Sr7Nb6O21 in R-3; r2SCAN meta-GGA; V/N 13 A^3/atom [measured: volume = 13.20 Å³/atom (diffraction)]
Ta<sub>5</sub>C<sub>4</sub>N in P6<sub>3</sub>/mmc, No. 194; r2SCAN meta-GGA; V/N 11 A^3/atom
MoSi2-type FeAl<sub>2</sub> in I4/mmm, No. 139; r2SCAN meta-GGA; V/N 13 A^3/atom
Y3O4I in P4/mmm; r2SCAN meta-GGA; V/N 18 A^3/atom